LaInF6 [Fm-3m], -1% biaxial strain in the (001) plane
functional: DSH+SOC
computed lowest direct band-gap energy E_dir: 12.88 eV

orthorhombic SZO [Pnma, orthorhombic]
functional: GW (G0W0@r2SCAN)
computed bandgap: 5.51 eV

hexagonal ScHfN [P-6m2, hexagonal]
functional: HSE06
bulk modulus B: 138 GPa

tetragonal GaAl2N3 [I-4m2, tetragonal], +2.4% uniaxial strain along [100]
functional: PBEsol
remark: without LO-TO splitting
ω_max(Γ): 745 cm^-1

c-boron nitride, +1.2% uniaxial strain along [001]
functional: r2SCAN
remark: without LO-TO splitting
ω_max(Γ): 1036 cm^-1
expt.: unstrained BN (zinc blende, F-43m): highest zone-centre phonon 1055 cm⁻¹ (UV Raman)

monoclinic Na3LiCu4S4 [C2/m, monoclinic]
functional: PBEsol
electron effective mass m*: 0.11 mₑ

rhombohedral CaBi2ZrO6 [R-3, rhombohedral]
functional: HISS
electron effective mass m*: 0.55 mₑ

trigonal InGaTe2 [P3m1, trigonal], -2.4% biaxial strain in the (0001) plane
functional: r2SCAN+D3(BJ)
lowest zone-center optical phonon frequency (negative if imaginary): 15.68 cm^-1

hexagonal BaMgSe2 [P6_3/mmc, hexagonal]
functional: PBEsol
static relative permittivity: 15.0

Cs2La2ZnCdS6 [Amm2]
functional: PET-OMat-S+D3(BJ) (machine-learned potential)
lowest zone-center optical phonon frequency (negative if imaginary): 34.61 cm^-1

trigonal TiSn2O6 [P-31m, trigonal]
functional: LDA+U
lowest zone-center optical phonon frequency (negative if imaginary): 63.98 cm^-1

tetragonal HfAg5 [P4/mmm, tetragonal]
functional: r2SCAN
lowest zone-center optical phonon frequency (negative if imaginary): 53.71 cm^-1

Cd2Al [Cmmm]
functional: HSE06
lowest zone-center optical phonon frequency (negative if imaginary): 48.34 cm^-1

orthorhombic CsRb2MgBr5 [Immm, orthorhombic], -1.5% biaxial strain in the (100) plane
functional: r2SCAN
distance from Cs to its farthest first-shell neighbor: 3.911 Å
ε⊥ (normal to the (100) plane): 0.854 %

monoclinic K3BrCl2F6 [C2/m, monoclinic]
functional: PBEsol
computed bandgap: 3.11 eV

trigonal MgCd4ZnSe6 [P3m1, trigonal]
functional: r2SCAN
electron effective mass m*: 0.12 mₑ

SrCaO2 [I41/amd]
functional: r2SCAN
mean high-frequency relative permittivity: 3.525
directionally averaged long-wavelength refractive index: 1.878
birefringence n∥ − n⊥ relative to the optic axis: 0.001

hexagonal Ni6GeSi2 [P-6, hexagonal]
functional: PBEsol
formation energy: -0.54 eV/atom

monoclinic VTaO5 [C2/c, monoclinic]
functional: r2SCAN
computed lowest direct band-gap energy E_dir: 2.873 eV

hexagonal AgCuSn [P-6m2, hexagonal]
functional: SevenNet-0 (machine-learned potential)
C44: 2.26 GPa
VRH Poisson's ratio: 0.470

hexagonal hafnium ditelluride [P6_3mc, hexagonal], -2% biaxial strain in the (0001) plane
functional: rVV10
density of electronic states g(E) within roughly 0.2 eV on either side of the Fermi level: 0.311 states/eV per atom
total energy per atom referenced to zero strain: 6.607 meV atom⁻¹
average in-plane stress (σxx + σyy)/2 (tensile > 0): -1.554 GPa

orthorhombic BaHgSe2 [Amm2, orthorhombic]
functional: PET-MAD-S 1.6 (machine-learned potential)
volume per atom: 32.0 Å³/atom
expt.: BaHgSe2 (Pmc21): volume 30.76 Å³/atom (153 K, diffraction)

trigonal Li4Se3S [P3m1, trigonal], +5.4% shear strain between [0001] and [11-20]
functional: DD-r2SCANH
computed bandgap: 1.75 eV

rhombohedral Al7N3Sb4 [R3, rhombohedral]
functional: PET-OMat-S (machine-learned potential)
formation energy: -0.35 eV/atom

Zr4GeSi [I422], -4.5% biaxial strain in the (100) plane, other dimensions held
functional: r2SCAN
lowest zone-center optical phonon frequency (negative if imaginary): 147.2 cm^-1

hexagonal V4NiGaC2 [P-6m2, hexagonal]
functional: PBEsol
C33: 361.8 GPa
C44: 111.6 GPa
VRH Poisson's ratio: 0.266
longitudinal acoustic velocity (polycrystalline average): 7.417 km/s
polycrystalline transverse sound velocity: 4.189 km/s
Debye characteristic temperature from elastic data: 622.1 K

hexagonal Li5Ni [P-62m, hexagonal]
functional: HSE06
computed bandgap: 0.00 eV

monoclinic PbHg2MgTe2S2 [C2, monoclinic]
functional: PBEsol
theoretical density: 6.494 g/cm³
mean nearest-neighbor separation: 2.619 Å
unit cell dimension a: 8.591 Å
b: 11.59 Å
unit-cell parameter c: 6.443 Å
β (conventional cell): 130.6 deg

cubic Zr6MoSn [Pm-3, cubic]
functional: PET-MAD-S 1.6 (machine-learned potential)
remark: without LO-TO splitting
ω_max(Γ): 209 cm^-1

solid hydrogen peroxide (HO), at 4 GPa
functional: DD-RSH-CAM
computed lowest direct band-gap energy E_dir: 10.99 eV

orthorhombic VMnIrNi [Pmmm, orthorhombic]
functional: r2SCAN-L
remark: doubtful
total magnetic moment per atom: 0.53 μB/atom

tetragonal YMoPb [P4/nmm, tetragonal], on the lattice of YMoGe
functional: PBEsol
lowest zone-center optical phonon frequency (negative if imaginary): 63.86 cm^-1